Benchmark for C2H6O6Zn (P21/c)

Volume: calculated: r2SCAN+rVV10 9.12 Å³/atom | measured: 9.51 Å³/atom (213 K, diffraction)